Simulation summary

r²SCAN+rVV10 run on orthorhombic K3SbS4 finished: volume per atom = 28.4 Å³ per atom; vs experiment: volume = 29.12 Å³/atom (diffraction)
Boltzmann equation in r²SCAN+rVV10 run on monoclinic TiSn9O20 [C2/m, No. 12] finished: ratio of largest to smallest principal lattice thermal conductivity at 300 K from the phonon Boltzmann equation at the r²SCAN level = 1.38, smallest eigenvalue of the κ_L tensor at 300 K (r2SCAN-BTE) = 20.73 W/(m K), mean relative phonon linewidth at 300 K (BTE, r2SCAN) = 0.93 %, average κ_lat (r2SCAN+vdW, 300 K) = 24.61 W/(m K)